We ran r²SCAN+rVV10 on NaAlS₂ (P6₃mc, #186) and found that its cell volume per atom is 21.2 Å³/atom. We ran r²SCAN+rVV10 on ThIF₃ (Pnma, #62) and found that its cell volume per atom is 18.2 Å³/atom. When Cs₂PdCl₄ (P4/mmm, #123) is calculated with r²SCAN+rVV10, the cell volume per atom is 36.0 Å³/atom. In the lab, it shows a volume of 36.76 Å³/atom (diffraction). When PbMgF₆ (R-3, #148) is calculated with r²SCAN+rVV10, the cell volume per atom is 13.1 Å³/atom. As measured, it has a volume of 13.88 Å³/atom (diffraction).